Simulation summary

Calculations on SnVO3F in Pmn21 with r²SCAN+rVV10 yield a density ρ of 5.73 g/cm3, an energy relative to competing phases of 20 meV atom⁻¹, a cohesive energy per atom of 5.43 eV per atom and a N(EF) of 0.06 per eV per atom.

Calculations on CaScVO4 in Pnma with DFT-r2SCAN yield a volume of 11 Å³/atom.

Calculations on LuBi2Pa3O12 in C2/m with DFT-HSE06 yield a density ρ of 10.27 g/cm3 and an energy relative to competing phases of 6 meV atom⁻¹.

Calculations on YRh2Pt4AuAl4 in I4/mmm with DFT-r2SCAN yield a shear modulus of elasticity of 54 GPa and a Young's modulus of elasticity of 147 GPa.

Calculations on NaTaWN4 in Pnma with r²SCAN+rVV10 yield a density ρ of 8.29 g/cm3, an energy relative to competing phases of 5 meV atom⁻¹ and a cohesive energy per atom of 6.18 eV per atom.

Calculations on ZnGa2SnO6 in P63mc (no spin) with DFT-r2SCAN yield a density ρ of 6.25 g/cm3 and a cohesive energy per atom of 4.66 eV per atom.

Calculations on Ta2MoFe6 in P-6m2 with DFT-r2SCAN yield a volume of 13 Å³/atom.

With DFT-r2SCAN, we obtain for Cs4Cd2GaVSe8 in C2 a density ρ of 4.37 g/cm3, an energy relative to competing phases of 48 meV atom⁻¹ and a cohesive energy per atom of 3.14 eV per atom.

Calculations on CaCuSF in P4/nmm with DFT-r2SCAN yield an incompressibility of 83 GPa.

Calculations on NbMn2C2 in P-3 with DFT-PBEsol yield a volume of 10 Å³/atom.

Calculations on Fe2Zn2C in P-3m1 with DFT-r2SCAN yield a volume of 11 Å³/atom.

Calculations on AlMoO3(PO4) in R-3m with r²SCAN+rVV10 yield a total magnetic moment per atom of 0.0 μ_B/atom.

Calculations on CdAl3Sb5 in P1 with r²SCAN+rVV10 yield a formation energy per atom of 0.0 eV per atom.

Calculations on Mn2Zr3O8 in P4332 with r²SCAN+U yield an incompressibility of 92 GPa.

Calculations on Sr2YBiSe5 in Cmc21 with DFT-r2SCAN yield a volume of 30 Å³/atom.

With DFT-r2SCAN, we obtain for the (101) surface plane of ThCo2 in I41/amd a surface energy of 1.6 J/m2.

When Fe2O(PO4) (Pnma) is measured, the density is 4.18 g/cm³ (single crystal, direct density measurement). With r²SCANh, we obtain for β-Fe2O(PO4) a density ρ of 4.16 g/cm3.

With DFT-r2SCAN, we obtain for Sc2AlN3 in Imm2 a total magnetic moment per atom of 0.0 μ_B/atom.

Calculations on YGeO3 in P-31m with DFT-r2SCAN yield a volume of 16 Å³/atom.

Calculations on the (001) surface of KLa4AlTi2O12 in P4/mmm with DFT-r2SCAN yield an ionization potential (IP) of 5.5 eV.

With DFT-r2SCAN, we obtain for the (001) surface of monoclinic TlGaSe2 in C2/c a surface energy of 0.1 J/m2.

With r²SCAN+rVV10, we obtain for BiSeO2 in P1 a volume of 18 Å³/atom.

Calculations on GeMoO5 in Ima2 with DFT-r2SCAN yield a formation energy per atom of -1.9 eV per atom.

With a test of r²SCAN+U+rVV10's magnetic order (no splitting calculated), we obtain for CuSiO3 in Pmma (remark: not an altermagnet, but too close in energy to one to be ranked) a HSE06 mean altermagnetic band splitting of 0.000 eV.

Experiment gives In0.5Ga1.5O3 (alloy, monoclinic beta-Ga2O3 type (dominant), C2/m) a band gap of 4.55 eV (film). With DFT-HSE06, we obtain for InGa3O6 in Cm a calculated minimum direct band gap of 3.61 eV and a bandgap calculated with spin–orbit coupling (SOC) of 3.35 eV.

Calculations on CoPd3 in P-6m2 with DFT-r2SCAN yield a formation energy per atom of 0.0 eV per atom.

With DFT-r2SCAN, we obtain for K4BN2Cl in P21 a total magnetic moment per atom of 0.0 μ_B/atom.

Calculations on ZnGaSe2 in Pm with r²SCAN+rVV10 yield a density ρ of 5.15 g/cm3, an energy relative to competing phases of 51 meV atom⁻¹ and a cohesive energy per atom of 3.23 eV per atom.

With DFT-r2SCAN, we obtain for SrNbN2 in Pmmn a density ρ of 5.72 g/cm3, a cohesive energy per atom of 5.67 eV per atom and a N(EF) of 0.30 per eV per atom.

With DFT-r2SCAN, we obtain for Hf5Nb3 in Im-3m a density ρ of 11.66 g/cm3, an energy relative to competing phases of 189 meV atom⁻¹, a cohesive energy per atom of 6.20 eV per atom and a N(EF) of 1.32 per eV per atom.

With DFT-r2SCAN, we obtain for the (110) surface of Ni3CuAl4 in P4/mmm (no spin) a surface energy of 1.6 J/m2.

With LDA+U, by the generalised Bloch theorem, we obtain for Li3Mg2Ni2RuO8 in Cmm2 (remark: with a gain too small to trust) a real-space period of the spiral magnetic order using the generalised Bloch theorem of 10 Å.